Computed values

Within PBE, Rb (Im-3m) is found to have a V/N of 91 Å³/atom. Experimentally, it has a volume of 88.37 Å³/atom (77 K, diffraction).

periclase (magnesium oxide) (+1.6% strain applied along the [001] axis) was studied in PBEsol, where its V/N equals 9 Å³/atom. As measured, unstrained MgO (Fm-3m) has a volume of 9.35 Å³/atom (300 K, diffraction).

Within PET-OMAD-S (machine-learned potential), ZrScCo₄Si₄ (zirconium scandium cobalt silicide) (Cmmm) is found to have a V/N of 13 Å³/atom.

β-tungsten monoboride was studied in RPBE, where its V/N equals 11 Å³/atom. Experiment gives WB (I41/amd) a volume of 10.27 Å³/atom (diffraction).

Within PBEsol, GaAlN₂ (gallium aluminum nitride) (R3̄m) is found to have a V/N of 9 Å³/atom.

ZrMo₂CN₂ (P3m1) was studied in PET-OMat-S (machine-learned potential), where its V/N equals 11 Å³/atom.

Within PET-MAD-S 1.6 (machine-learned potential), zinc-blende ZnSe (F-43m) (+1.6% biaxial strain in the (001) plane) is found to have a V/N of 23 Å³/atom. Experiment gives unstrained ZnSe (F-43m) a volume of 22.55 Å³/atom (diffraction).

Within LDA, ScAuGe (scandium gold germanide) (F4̄3m) is found to have a V/N of 19 Å³/atom. Measurements on ScAuGe (P63mc) find a volume of 18.34 Å³/atom (diffraction).

α-titanium (pressure: 6 GPa) was studied in MEAM (force field), where its V/N equals 17 Å³/atom. Measurements on Ti (P63/mmc) at ambient pressure find a volume of 17.66 Å³/atom (diffraction).

Within r2SCAN, gamma-TiAl (P4/mmm) is found to have a V/N of 16 Å³/atom.

niobium (Im3̄m) (pressure: 5 GPa) was studied in r2SCAN, where its V/N equals 18 Å³/atom. As measured, Nb (Im-3m) at ambient pressure has a volume of 18.56 Å³/atom (diffraction).

Within PET-OMAD-S (machine-learned potential), hcp osmium (pressure: 4.5 GPa) is found to have a V/N of 14 Å³/atom. Experiment gives Os (P63/mmc) at ambient pressure a volume of 13.98 Å³/atom (diffraction).

cubic barium fluoride was studied in PBEsol, where its V/N equals 19 Å³/atom. Experimentally, it has a volume of 19.86 Å³/atom (diffraction).

Within PET-MAD-S 1.6 (machine-learned potential), LaRhSi₃ (lanthanum rhodium silicide) (I4mm) is found to have a V/N of 18 Å³/atom.

Within PET-OMat-S (machine-learned potential), SrMgGe (strontium magnesium germanide) (P6̄m2) is found to have a V/N of 29 Å³/atom.

CoAuAl2 (Fm-3m) was studied in PBEsol, where its V/N equals 14 Å³/atom.